- GeHfO₄ in Cmmm, orthorhombic: SevenNet-0 (machine-learned potential) Voigt–Reuss–Hill shear modulus 106.2 GPa, E_VRH 271.9 GPa, Poisson's ratio (Voigt–Reuss–Hill average) 0.281, longitudinal sound velocity v_l (polycrystalline) 6.686 km s⁻¹, polycrystalline transverse sound velocity 3.693 km s⁻¹, Debye characteristic temperature from elastic data 547.5 K
- As₃In₄Sb in P4̄3m, cubic, biaxially strained by +1% in the (001) plane: PBEsol density 5.612 g/cm³, average nearest-neighbor distance ⟨d_NN⟩ 2.672 Å, minimum first-shell distance around As 2.657 Å, first-shell As bond distance (max.) 2.659 Å, relative change in the (001) interplanar spacing -1.208 %
- AsIn₃Sb₂ in P3m1, trigonal, biaxially strained by +1% in the (0001) plane: PBEsol mean atomic volume 32.9 Å3/atom
- AgBi₂In in Immm, orthorhombic: SCAN DOS within ~0.2 eV of E_F 0.480 states/eV per atom, avg. Fermi velocity v_F 8.833 10⁵ m/s
- Ca₂O₈TeW in I4̄, tetragonal: PBEsol CBM effective mass 1.13 m_0
- Al₂GaInSb₄ in P1, triclinic, ordered, space group Cm, 54% unlike pairs: PBEsol energy relative to the Cm ordering with 46% unlike pairs 1.740 meV per atom
- AsGa₈P₇ in R3, rhombohedral: PBE formation enthalpy -0.24 eV atom⁻¹
- BaTl₂ in P6₃/mmc, hexagonal, biaxially strained by +1.5% in the (0001) plane: PBEsol relative change in the (0001) interplanar spacing -0.995 %
- alpha-Cs3Sb2Cl9 in P321, at 6 GPa: PBEsol lattice constant a 6.931 Å, unit-cell edge length c 8.673 Å, density 4.424 g/cm³, average nearest-neighbor distance ⟨d_NN⟩ 2.724 Å, minimum first-shell distance around Cl 2.473 Å, first-shell Cl bond distance (max.) 2.651 Å; vs measured: Cs3Sb2Cl9 (P321) at ambient pressure: a = 7.633, c = 9.345 Å (diffraction)
- As₄CdMg₄Zn in Pm, monoclinic, biaxially strained by -1% in the (100) plane: PBEsol mean atomic volume 20.3 Å3/atom
- InN₄ScY₂ in R3m, rhombohedral, +0.75% shear, axes [11̄00] and [0001]: PBEsol hole effective mass (harmonic mean over directions) 0.423 m_0, strain energy per atom 0.218 meV per atom, shear stress σ_s 0.719 GPa
- B₃N₂Sb in C2/m, monoclinic: rev-vdW-DF2 density 4.405 g/cm³, average nearest-neighbor distance ⟨d_NN⟩ 1.632 Å, lattice constant a 13.30 Å, lattice parameter b 2.651 Å, unit-cell edge length c 8.981 Å, conventional unit-cell parameter β 119.8 degrees
- Br₆TiZn in R3̄, rhombohedral: PET-MAD-S 1.6 (machine-learned potential) C44 13.92 GPa, Poisson's ratio (Voigt–Reuss–Hill average) 0.269, longitudinal sound velocity v_l (polycrystalline) 3.205 km s⁻¹, polycrystalline transverse sound velocity 1.801 km s⁻¹, Debye characteristic temperature from elastic data 200.3 K
- Ge₃SiSn₄ in Cm, monoclinic, +3% (001) biaxial strain, out-of-plane dimension fixed: PET-OMAD-S (machine-learned potential) strain energy per atom 17.08 meV per atom, avg. in-plane stress (+ = tension) 3.041 GPa
- ZnSiPSb in I212121: SevenNet-l3i5 (machine-learned potential) formation enthalpy -0.11 eV atom⁻¹
- HfS₄Ti in Cmmm, orthorhombic: r2SCAN density 4.655 g/cm³, average nearest-neighbor distance ⟨d_NN⟩ 2.440 Å, lattice constant a 8.385 Å, lattice parameter b 8.448 Å, unit-cell edge length c 3.572 Å, ⟨d_NN⟩ (S site, 3-fold coordination) 2.475 Å
- FeNbTe₄ in Pm, monoclinic: SevenNet-0 (machine-learned potential) (remark: doubtful: it includes the strain energy of another functional's geometry) formation enthalpy -0.30 eV atom⁻¹
- NbO₁₄TaY₆ in C2/m, monoclinic, biaxially strained by +0.75% in the (010) plane: PBE hole effective mass (harmonic mean over directions) 1.740 m_0, strain energy per atom 1.324 meV per atom, avg. in-plane stress (+ = tension) 2.307 GPa
- Al₂Bi₃In₂P in Pmm2, orthorhombic: PBEsol wavenumber of the lowest-lying optical phonon at the Brillouin zone centre (negative if imaginary) 24.86 1/cm
- HfMoNa₂O₆ in R3, rhombohedral: PBE (remark: doubtful) CBM effective mass 0.61 m_0
- WMoS2Se2 in Pm, +2% biaxial strain in the (001) plane: r²SCAN+D3(BJ) (remark: doubtful: it includes the strain energy of another functional's geometry) strain energy per atom 4.670 meV per atom
- BaNb2Ta2O11 in R-3m: PET-OMat-S+D3(BJ) (machine-learned potential) mean atomic volume 17.1 Å3/atom
- CuO₄Zn₃ in P3m1, trigonal: PBE+D3 DOS at E_F 0.415 states/eV per atom, near-E_F spin polarization -43.69 %, maximum site-projected spin moment 0.235 μB
- HfN₄Ti₃ in C2/m, monoclinic, biaxially strained by -2% in the (100) plane: GFN1-xTB (tight binding) strain energy per atom 9.597 meV per atom, avg. in-plane stress (+ = tension) -8.803 GPa
- HgCdSeTe in Pmm2, -3% biaxial strain in the (010) plane: LDA strain energy per atom 12.48 meV per atom, avg. in-plane stress (+ = tension) -2.191 GPa
- AsIn₄P₃ in Cm, monoclinic, +1.5% (001) biaxial strain, out-of-plane dimension fixed: PBEsol theoretical lowest direct band-gap energy E_dir 0.158 eV
- SnMoO4F2 in Pmmm, at 2 GPa: WC DOS within ~0.2 eV of E_F 0.236 states/eV per atom
- AuPdTa₆ in Pm3̄, cubic: SevenNet-l3i5 (machine-learned potential) formation enthalpy -0.07 eV atom⁻¹
- As₃PPb₆ in R3̄m, rhombohedral, +1.5% (0001) biaxial strain, out-of-plane dimension fixed: PBE (remark: doubtful: the k-mesh, or the interpolation on it, may be too coarse) DOS at E_F 0.174 states/eV per atom
- O₈SiSnV₂ in Imm2, orthorhombic: PBEsol magnetic moment 0.17 μ_B/atom
- BiSb₇ in R3m, rhombohedral: LDA C44 34.94 GPa, Poisson's ratio (Voigt–Reuss–Hill average) 0.256, longitudinal sound velocity v_l (polycrystalline) 3.394 km s⁻¹, polycrystalline transverse sound velocity 1.945 km s⁻¹, Debye characteristic temperature from elastic data 205.6 K
- CHfMoN in P3m1, trigonal: PET-OMAD-S (machine-learned potential) C44 129.2 GPa, Poisson's ratio (Voigt–Reuss–Hill average) 0.255, longitudinal sound velocity v_l (polycrystalline) 6.571 km s⁻¹, polycrystalline transverse sound velocity 3.768 km s⁻¹, Debye characteristic temperature from elastic data 560.9 K